DFT results

We ran r2SCAN on SrAuIn2 (Cmcm) and found that its calculated band gap is 0.00 eV.
We ran HSE06 on AgSF (P-1) and found that its calculated band gap is 0.00 eV.
We ran HSE06 on Tl2LaAcS4 (P2/m) and found that its calculated band gap is 2.66 eV.
We ran HSE06 on Rb2N2Cl (C2/m) and found that its calculated band gap is 1.45 eV.
When Cd2Si2AsP3 (C2) is calculated with GW (G₀W₀@r2SCAN), the calculated band gap is 2.03 eV.
We ran r2SCAN on ordered Hf1.5Zr1.5Al (R32) and found that its calculated band gap is 0.00 eV.
We ran HSE06 on CuCo2(AsO4)2 (P-1) and found that its calculated band gap is 3.17 eV.
We ran r2SCAN on WCoRuIr (Pmmm) and found that its calculated band gap is 0.00 eV.
When Nb2CuSi2 (C2/m) is calculated with r2SCAN, the calculated band gap is 0.00 eV.
When ScPtSi3 (Cmmm) is calculated with r2SCAN, the calculated band gap is 0.00 eV.
We ran HSE06 on Sr2Cd(BO3)2 (C2/m) and found that its calculated band gap is 4.95 eV.
When C16H6AuCuF10N2 (P1) is calculated with HSE06, the calculated band gap is 3.73 eV.
When C12H15N5O5 (P-1) is calculated with HSE06, the calculated band gap is 2.66 eV.
We ran r2SCAN on Zr3NbRu2 (P4/mmm) and found that its calculated band gap is 0.00 eV.
We ran HSE06 on Ca3MoN4 (Pmn2_1) and found that its calculated band gap is 3.73 eV.
We ran GW (G₀W₀@r2SCAN) on SrZrO3 (strontium zirconate) (Imma) and found that its calculated band gap is 5.73 eV.
When K3U2ZrO9 (P3m1) is calculated with HSE06, the calculated band gap is 2.84 eV.
We ran HSE06 on LiScPo2 (P-3m1) and found that its calculated band gap is 0.98 eV.
We ran r2SCAN+U on Pb2NiPuO8 (Cmmm) and found that its calculated band gap is 0.99 eV.
We ran HSE06 on CsSm2Ag3Te5 (Cmcm) (remark: 4f levels left out) and found that its calculated band gap is 1.56 eV.
We ran HSE06 on TiSe2 (titanium diselenide) (P6_3mc) and found that its calculated band gap is 0.00 eV. Experiment gives TiSe2 (P-3m1) a band gap of 0.07 eV.
We ran HSE06 on BaMg2As2 (I4/mmm) and found that its calculated band gap is 1.09 eV.
When LaRhPtGe2 (P4/nmm) is calculated with HSE06, the calculated band gap is 0.00 eV.
We ran r2SCAN on NiCuZn2 (Fm-3m) and found that its calculated band gap is 0.00 eV.
When KCe2I6 (P-31m) is calculated with r2SCAN+U, the calculated band gap is 0.15 eV.
We ran HSE06 on AgSc5Te8 (F-43m) and found that its calculated band gap is 1.41 eV.
When K2PaTe3 (C2/m) is calculated with HSE06, the calculated band gap is 2.58 eV.
When ordered Sn0.5Ge0.5O2 (Cmmm) is calculated with HSE06, the calculated band gap is 2.97 eV.
We ran HSE06 on Ta4OTe9I4 (C2/c) and found that its calculated band gap is 1.09 eV.
We ran HSE06 on In3Zr3TiSe8 (R-3m) and found that its calculated band gap is 0.00 eV.
We ran HSE06 on LuO(OH) (lutetium oxyhydroxide) (P2_1/m) and found that its calculated band gap is 5.59 eV.
We ran HSE06 on Mg2PdSn (P63/mmc) and found that its calculated band gap is 0.00 eV.